{"compound": "Zn3TeN4", "space_group": "Pmn21", "method": "PBEsol", "volume [Å³/atom]": 13}
{"compound": "ZrTaC2", "space_group": "P4/mmm", "method": "WC", "volume [Å³/atom]": 12}
{"compound": "tetragonal sodium tantalum oxide", "space_group": "P4/mbm", "method": "PBEsol", "volume [Å³/atom]": 12, "observed": "NaTaO3 (Pnma): volume = 12.54 Å³/atom (diffraction)"}
{"compound": "TiS2", "space_group": "P-3m1", "method": "PBE+D3(BJ)", "volume [Å³/atom]": 18, "observed": "volume = 18.96 Å³/atom (diffraction)"}
{"compound": "Ca6SiGeN2", "space_group": "Fm-3m", "method": "LDA", "volume [Å³/atom]": 21}
{"compound": "BeZnO2", "space_group": "Cm", "method": "PBE", "volume [Å³/atom]": 9}
{"compound": "BaSrZrSnO6", "space_group": "F-43m", "method": "rigid-ion Morse (force field)", "volume [Å³/atom]": 14}
{"compound": "yttrium oxide iodide", "space_group": "P4/nmm", "method": "r2SCAN+D3(BJ)", "volume [Å³/atom]": 24}
{"compound": "In2SeS", "space_group": "Cm", "method": "MACE-MPA-0+D3(BJ) (machine-learned potential)", "volume [Å³/atom]": 29}
{"compound": "MgZnO2", "space_group": "P4/mmm", "method": "r²SCAN", "volume [Å³/atom]": 10}
{"compound": "lithium nickelate", "space_group": "I4_1/amd", "method": "PET-MAD-S 1.6 (machine-learned potential)", "volume [Å³/atom]": 8}
{"compound": "Hf2CrN3", "space_group": "P-3m1", "method": "MACE-MPA-0 (machine-learned potential)", "volume [Å³/atom]": 10}
{"compound": "In2GaSb3", "space_group": "P3m1", "method": "SevenNet-0 (machine-learned potential)", "volume [Å³/atom]": 34}
{"compound": "Li2ScNbS4", "space_group": "P2/m", "method": "PET-OMAD-S (machine-learned potential)", "volume [Å³/atom]": 16}
{"compound": "ScInN2", "space_group": "P3m1", "method": "MACE-MPA-0 (machine-learned potential)", "volume [Å³/atom]": 15}
{"compound": "SrZn2Sb2", "space_group": "P-3m1", "method": "PET-OMat-S (machine-learned potential)", "volume [Å³/atom]": 28, "observed": "volume = 27.06 Å³/atom (diffraction)"}
{"compound": "In3Al3P2As4", "space_group": "C222", "method": "PBE", "volume [Å³/atom]": 25}
{"compound": "Pt3PdSi4", "space_group": "Pmc2_1", "method": "PBEsol", "volume [Å³/atom]": 15}
{"compound": "CdZn3Se3Te", "space_group": "Pmm2", "method": "PET-OMat-S (machine-learned potential)", "volume [Å³/atom]": 27}
{"compound": "Zn3Cd2HgS6", "space_group": "P1", "method": "PET-OMat-S (machine-learned potential)", "volume [Å³/atom]": 23}
{"compound": "Pb3Sn2S2Te3", "space_group": "C2", "method": "PBEsol", "volume [Å³/atom]": 29}
{"compound": "barium aluminum tantalate", "space_group": "Fm-3m", "method": "revPBE", "volume [Å³/atom]": 13}
{"compound": "Al6P2Sb3As", "space_group": "Cm", "method": "PBE", "volume [Å³/atom]": 26}
{"compound": "Co2PtPd", "space_group": "Pmmm", "method": "PBE", "volume [Å³/atom]": 13}